WSiO5 in Pnma, #62; DFT (r2SCAN); heat of formation: -2.56 eV per atom
CaAg2Ge2 in I4/mmm, #139; DFT (r2SCAN); magnetization M: 0.00 μ_B/atom
Y3MgIn2 in Cmmm, #65; r2SCAN+rVV10; heat of formation: -0.50 eV per atom
Al4SiC4 in Pnma, #62; r2SCAN, without spin-orbit coupling, over all directions; conduction-band effective mass: 0.35 m0
BaMg2O3 in Immm, #71, NM calculation; DFT (r2SCAN); cell volume per atom: 13.2 Å3/atom
In2Ti2O7 in C2/m, #12; r2SCAN (on a learned potential's structures, which DFT didn't relax again where its forces were small, with any size correction from that potential's own relaxations); diffusion barrier of interstitial copper along the most favourable path: 0.257 eV
defect pyrochlore potassium niobate; hybrid DFT (HSE06); heat of formation: -2.56 eV per atom [experiment: KNbO3 (orthorhombic perovskite, Amm2): formation enthalpy -2.769 eV/atom (powder, 298 K, oxide melt solution calorimetry with thermochemical cycle)]
wurtzite mercury telluride; r2SCAN+rVV10; heat of formation: -0.15 eV per atom [experiment: HgTe (F-43m): formation enthalpy -7.6 kcal/mol (298 K)]
MgZn2S3 in Cmc21, interstitial Fe; the study of a defect (r2SCAN, against HSE06's band edges); mid-gap defect formation energy in the most favourable chemical-potential limit: 2.41 eV; ΔEf of the interstitial (EF at mid-gap, μ of the pure element): 2.41 eV
monticellite (CaMgSiO4) in Pnma; r2SCAN0; heat of formation: -3.27 eV per atom [experiment: formation enthalpy -2262.7 kJ/mol (monticellite, 298.15 K)]
CrTiO3(OH) in Pmc21, #26; r2SCAN+U; modulus of rigidity (G): 57 GPa; Young's modulus of elasticity: 150 GPa
Sr3CrN3 in P63/m, #176; DFT (r2SCAN); cell volume per atom: 19.6 Å3/atom
Ga2Ge2O7 in C2/c, #15; hybrid DFT (HSE06); theoretical band-gap energy: 4.71 eV
V5Mn6Ga in Immm, (123) surface; DFT (r2SCAN); surface energy γ: 2.04 J/m²
LiCaN in Pnma, #62; DFT (r2SCAN); magnetization M: 0.00 μ_B/atom
Rh2Pt (013) in Pnma, #62; RPBE; E_ads of CO (RPBE): -1.74 eV